Calculated properties

## orthorhombic PNbO<sub>4</sub> [Cmmm, #65]
DFT-PBEsol results
remark: doubtful
near-Fermi-level density of states (DOS, window half-width ≈ 0.2 eV): 0.082 states/eV per atom

## orthorhombic strontium cobalt bismuth oxide Sr<sub>2</sub>CoBi<sub>2</sub>O<sub>6</sub> [Cmmm, #65]
DFT-r2SCAN results
magnetic moment per atom: 0.03 μ_B/atom

## Sc3In2N5 [R-3m], -3% biaxial strain in the (0001) plane
PET-MAD-S 1.6 (machine-learned potential) results
volume per atom: 11.3 Å³/atom

## hexagonal lithium chloride LiCl [P6<sub>3</sub>mc, #186]
DFT-PBEsol results
remark: without LO-TO splitting
highest phonon wavenumber at q = 0 (without LO–TO splitting): 368 1/cm
observed: LiCl (Fm-3m): highest zone-centre phonon = 201 cm⁻¹ (film, far-infrared transmission)

## cubic intermetallic Ru<sub>7</sub>Pt [Im-3m, #229]
DFT-PBEsol results
volume per atom: 14.0 Å³/atom

## trigonal yttrium gallium aluminum nitride YGaAlN<sub>3</sub> [P3m1, #156]
DFT-PBEsol results
volume per atom: 10.7 Å³/atom

## epsilon-FeSi-type NiSi
DFT-PBEsol results
near-Fermi-level density of states (DOS, window half-width ≈ 0.2 eV): 0.328 states/eV per atom

## Sb2OS2, sheet, +4.8% uniaxial strain in its plane, at right angles to a shortest lattice vector, other dimensions held
DFT-r2SCAN results
electron affinity: 3.31 eV

## Pb2TiNbO6 [P4/mmm]
DFT-PBE results
near-Fermi-level density of states (DOS, window half-width ≈ 0.2 eV): 0.239 states/eV per atom

## orthorhombic tungsten molybdenum oxide W<sub>3</sub>MoO<sub>12</sub> [Pmm2, #25]
DFT-HSE06 results
calculated bandgap energy: 1.46 eV

## orthorhombic indium aluminum phosphide In<sub>4</sub>AlP<sub>5</sub> [Imm2, #44], at 6 GPa
DFT-PBE results
directionally averaged hole effective mass (harmonic mean): 0.219 m_0

## Lu2FeAlO6 [I4/m]
DFT-PBEsol results
remark: not the ground state
volume per atom: 10.2 Å³/atom